How well do first-principles methods describe SrV2O(PO4)2 (Pnma)?

Volume: calculated: r²SCAN+U 12.58 Å³/atom | experiment: 12.43 Å³/atom (diffraction)